First-principles data

## SnSO₄ (space group Pnma), 9 GPa
rVV10 results
mean atomic volume: 12 Å^3/atom
experimental value: SnSO4 (Pnma) at ambient pressure: volume 13.87 Å³/atom (diffraction)

## HfNbTi₂Si₄ (space group Pmmm), 7.5 GPa
PBE results
D(E) averaged from about 0.2 eV below to about 0.2 eV above EF: 0.536 states/eV per atom